First-principles data

Bi1 Se2 Tl1 (space group R-3m) / RPBE (remark: without LO-TO splitting) / ω<sub>max</sub>(Γ): 139 cm^-1
4H-germanium (space group P6<sub>3</sub>/mmc) / PET-MAD-S 1.6 (machine-learned potential) (remark: without LO-TO splitting) / ω<sub>max</sub>(Γ): 288 cm^-1 [experiment: Ge (Fd-3m): highest zone-centre phonon 301 cm⁻¹ (Raman spectroscopy)]
Mo1 Ta1 (space group Pm-3m), +1% biaxial strain parallel to (111) / EAM (force field) (remark: without LO-TO splitting) / ω<sub>max</sub>(Γ): 180 cm^-1
Ca2ZrHfO6 (space group P4mm) / GGA-PBE (remark: without LO-TO splitting) / ω<sub>max</sub>(Γ): 808 cm^-1